[DFT (r2SCAN)] SrTa2S4 [#25]: volume = 21 Å³ per atom
[r2SCAN+rVV10] Sr4Bi2O [I4mm]: lowest optical vibration at Γ = 55 cm⁻¹, highest vibration at Γ, with the longitudinal shift = 325 cm⁻¹, mean frequency of the polar vibrations = 81 cm⁻¹
[r2SCAN+rVV10] ScGeO2N [R3m]: density = 5.03 g/cm³, energy above competing phases = 93 meV/atom, cohesive energy = 5.99 eV/atom
[DFT (r2SCAN)] fresnoite (Ba2TiSi2O8): volume = 15 Å³ per atom; vs experiment: volume 14.54 Å³/atom (diffraction)
[r2SCAN+rVV10] CsIO2F2 [Cmcm]: lowest optical vibration at Γ = -32 cm⁻¹, highest vibration at Γ, with the longitudinal shift = 862 cm⁻¹
[DFT (r2SCAN)] LaIrSiH [#129]: magnetic moment = 0.0 μB per atom
[r2SCAN with independent particles and HSE06's gap, at long wavelengths] Sn3O4 [P21/c]: long-wave birefringence by independent particles = 0.091, long-wave refractive index by independent particles = 2.26
[G₀W₀@r2SCAN] Cd7Te6I2 [#115], start: r²SCAN: least direct gap by G0W0 from r2SCAN = 2.09 eV, excess of the least direct gap over the band gap by G0W0 from r2SCAN = 0.00 eV
[r2SCAN+rVV10] TeO2 (tellurium(IV) oxide) [#28]: density = 4.87 g/cm³, cohesive energy = 3.55 eV/atom; vs experiment: TeO2 (P41212): cohesive energy 3.57 eV per atom (heats of formation); TeO2 (paratellurite, P41212): density 5.9 g/cm³ (single crystal, 293 K)
[DFT (r2SCAN)] IrSb2 [P21/c]: formation energy = -0.4 eV per atom
[r2SCAN+D4] AsOBr [#4]: formation energy = -0.9 eV per atom
[r2SCAN+rVV10] K3AuTe2 [C2/c]: magnetic moment = 0.0 μB per atom
[linear response in PBEsol] AuPbBi [I4mm]: electron-phonon coupling λ = 1.27
[DFT (r2SCAN)] MnVN2 [P4/mmm]: formation energy = -0.9 eV per atom
[HSE06+D3] NaCaBi [Pnma]: calculated band gap = 1.1 eV
[DFT (r2SCAN)] Li4MgAl [Immm]: volume = 18 Å³ per atom
[r2SCAN+rVV10] TlPb2S2Br [C2/m]: lowest optical vibration at Γ = 26 cm⁻¹, highest vibration at Γ, with the longitudinal shift = 261 cm⁻¹
[hybrid DFT (HSE06)] LiTaO3 [Pnna]: calculated band gap = 4.7 eV; vs experiment: LiTaO3 (R3c): band gap 4.7 eV
[DFT (r2SCAN)] RbNaMo3O10 [#62]: volume = 15 Å³ per atom
[DFT (r2SCAN)] Sc3CuAl3Ge2 [#189]: density = 4.56 g/cm³, energy above competing phases = -32 meV/atom, cohesive energy = 4.52 eV/atom, states at Fermi level = 0.43 per eV per atom
[r2SCAN+D4] BiTeI [C2/m]: density = 6.74 g/cm³; vs experiment: BiTeI (P3m1): density 6.91 g/cm³ (experimental density)
[DFT (r2SCAN)] KTi2OTe2 [P4/mmm]: magnetic moment = 0.0 μB per atom
[DFT (r2SCAN)] Zr2TiMoSb2 [P-4m2]: magnetic moment = 0.0 μB per atom
[DFT (r2SCAN)] CaHBr [P4/nmm]: electronic permittivity by r2SCAN = 3.74